DFT results

Crystal & Space group & System & Method & Remark & Result & measured \\
\hline
rhombohedral BiSr$_{2}$I & #166 & temperature: 300 & Boltzmann equation in PET-MAD, on a structure that the potential relaxed and DFT didn't & - & coherence (tunnelling) conductivity normalised to total κ$_{L}$ at 300 K (BTE, MLIP force constants) 10.32 %; fraction of the scattering of heat-carrying phonons arising from four-phonon (4ph) processes at 300 K in a Boltzmann transport calculation with a machine learning interatomic potential (MLIP) 24.7 %; phonon mean free path at 50% cumulative lattice thermal conductivity at 300 K (BTE, machine-learning potential) 7.4 nm; 300 K lattice thermal conductivity (LTC) along a from the Peierls–Boltzmann equation using a machine-learned potential 0.60 W m⁻¹ K⁻¹; κ$_{L}$ along b at 300 K (BTE, MLIP) 0.60 W m⁻¹ K⁻¹; phonon thermal conductivity along the c axis at 300 K from the BTE with an ML potential 0.56 W m⁻¹ K⁻¹ & - \\
hexagonal V$_{2}$O$_{5}$ & #191 & - & hybrid DFT (HSE06) & - & volume per atom 16.4 Å3/atom & V2O5 (Pmmn): volume 12.91 Å³/atom (diffraction) \\
trigonal GeTe$_{2}$O$_{6}$ & #147 & - & HSE06+D3 & - & magnetization M 0.00 μB per atom & - \\
monoclinic FeMnF$_{5}$ & #15 & - & r²SCAN+U & - & heat of formation -2.76 eV atom⁻¹ & - \\
tetragonal Mg$_{18}$LuLiSe$_{16}$S$_{4}$ & #83 & - & r²SCAN with independent particles and G0W0's gap, at long wavelengths & - & Δn(ω→0) in the IPA 0.006; static refractive index in the independent-particle approximation 2.28 & - \\
monoclinic HNO$_{3}$ & #8 & - & r²SCAN+rVV10 & - & heat of formation -0.48 eV atom⁻¹ & - \\
monoclinic V$_{3}$InO$_{9}$ & #11 & temperature: 300 & hybrid DFT (HSE06) & - & c-axis lattice thermal conductivity at 300 K from the Boltzmann transport equation with HSE06 3.20 W m⁻¹ K⁻¹ & - \\
trigonal ZnMg$_{2}$N$_{2}$ & #156 & - & evGW0 & - & theoretical band gap E$_{g}$ 2.19 eV & - \\
monoclinic TiPd$_{2}$O$_{6}$ & #11 & - & DFT (r2SCAN) & - & magnetization M 0.00 μB per atom & - \\
monoclinic P$_{2}$O$_{5}$ & #15 & - & PBE0 & - & magnetization M 0.00 μB per atom & - \\
tetragonal TiGeO$_{4}$ & #119 & - & hybrid DFT (HSE06) & - & theoretical band gap E$_{g}$ 4.12 eV & - \\
tetragonal ThZn$_{3}$Ag$_{2}$Te$_{2}$O$_{12}$ & #142 & - & DFT (r2SCAN) & - & mass per unit volume 7.02 g/cm³; E$_{hull}$ (compound itself excluded from the hull) 37 meV per atom; energy of cohesion 4.31 eV atom⁻¹ & - \\
trigonal Bi$_{3}$CsGe$_{2}$As$_{6}$O$_{24}$ & #147 & temperature: 300 & hybrid DFT (HSE06) & - & phonon thermal conductivity in the direction of highest conductivity at 300 K from HSE06 Boltzmann transport calculations 6.18 W m⁻¹ K⁻¹; average isotopically pure lattice thermal conductivity at 300 K (BTE, HSE06) 4.58 W m⁻¹ K⁻¹; relative weight of the four-phonon channel in the scattering of phonons that carry heat, from HSE06-based Boltzmann transport at 300 K 7.2 %; phonon mean free path at which the normalized cumulative κ$_{L}$ reaches 0.5 (BTE with HSE06, T = 300 K) 9.6 nm; lattice thermal conductivity along the a axis at 300 K from the Boltzmann transport equation with HSE06 6.18 W m⁻¹ K⁻¹; b-axis lattice thermal conductivity at 300 K (HSE06, phonon BTE) 6.18 W m⁻¹ K⁻¹ & - \\
rhombohedral Mn$_{3}$LiAsTe$_{3}$ & #160 & - & DFT (r2SCAN) & the magnetic order is undecided & magnetization M 0.00 μB per atom & - \\
cubic Sc$_{3}$LiO$_{3}$N & #221 & - & DFT-PBEsol & - & volume per atom 10.3 Å3/atom & - \\
Cd8Te7Se & F-43m & - & DFT (r2SCAN) & - & EPC constant λ at a p-type doping level of 0.05 holes/atom (r2SCAN) 0.17; Allen–Dynes log-average phonon frequency (0.05 holes/atom, r2SCAN) 6.3 meV; anisotropic T$_{c}$ at a doping of 0.05 holes per atom (r2SCAN) 0.0 K; r2SCAN superconducting transition temperature at a doping of 0.05 holes per atom 0.0 K & - \\
rhombohedral SnCdBaP$_{2}$ & #166 & - & a search for other structures (r²SCANh, from learned potentials' guesses) & - & energy difference E(lowest other structure found) − E(crystal) -5 meV per atom & - \\
HfTi$_{3}$Ir$_{4}$GeSb$_{3}$ & P-42m & - & DFT (r2SCAN) & - & shear modulus μ 57 GPa; E-modulus 153 GPa & - \\
cubic PbBa$_{3}$S$_{4}$ & #221 & - & DD-RSH-CAM with spin-orbit coupling & - & theoretical band gap E$_{g}$ 1.40 eV & - \\
Ti3FeRu2P3 & Amm2 & - & r²SCAN+rVV10 & - & heat of formation -1.07 eV atom⁻¹ & - \\
cubic CuKSe$_{4}$ & #198 & - & DFT (r2SCAN) & - & bulk modulus B$_{0}$ 12 GPa & - \\
InO & I4/mmm & - & r²SCAN+rVV10 & - & heat of formation -1.57 eV atom⁻¹ & - \\
V5Si2P2 & Cmce & - & DFT-PBEsol & - & mass per unit volume 5.37 g/cm³; E$_{hull}$ (compound itself excluded from the hull) 113 meV per atom; Fermi-level density of states 1.08 per eV per atom & - \\
tetragonal Al$_{8}$Si$_{15}$As$_{9}$ & #115 & - & DFT (r2SCAN) & - & mass per unit volume 3.16 g/cm³; energy of cohesion 4.17 eV atom⁻¹; Fermi-level density of states 0.117 per eV per atom & - \\
TmTa$_5$B$_{12}$ & Pmmm, No. 47 & - & DFT (r2SCAN) & - & heat of formation -0.72 eV atom⁻¹ & - \\
SrCN2 & Pnma & - & r²SCAN+rVV10 & - & mass per unit volume 3.18 g/cm³; E$_{hull}$ (compound itself excluded from the hull) -394 meV per atom; energy of cohesion 5.82 eV atom⁻¹ & - \\
lacunar spinel V$_{4}$GaS$_{8}$ & #216 & - & DFT (r2SCAN) & - & heat of formation -1.14 eV atom⁻¹ & - \\
orthorhombic Na$_{3}$PO$_{4}$ & #31 & - & DFT-PBEsol & - & shear modulus μ 21 GPa; E-modulus 55 GPa & - \\
monoclinic Nb$_{3}$TiHf$_{2}$O$_{9}$N$_{3}$ & #4 & - & hybrid DFT (HSE06) & - & theoretical band gap E$_{g}$ 3.48 eV & - \\
(103)-oriented tetragonal AlOs$_{4}$Si$_{3}$ surface & #123 & - & DFT (r2SCAN) & - & surface energy 2.34 J/m2 & - \\
rhombohedral InSbSeS$_{2}$ & #166 & - & r²SCAN+rVV10 & - & Raman efficiency of the most intense line above 50 cm⁻¹ 15114.3 10⁻⁹ per cm and steradian; total Raman scattering efficiency above 50 cm⁻¹ (excluding LO modes) 58349.3 10⁻⁹ per cm and steradian; strongest-peak-to-total Raman area ratio A$_{peak}$/A$_{total}$ 26 %; ω$_{max}$(Γ) without LO-TO splitting 280 1/cm & - \\
BeTe & P63mc & (11-21) surface & DFT (r2SCAN) & may be polar & surface energy 0.54 J/m2 & - \\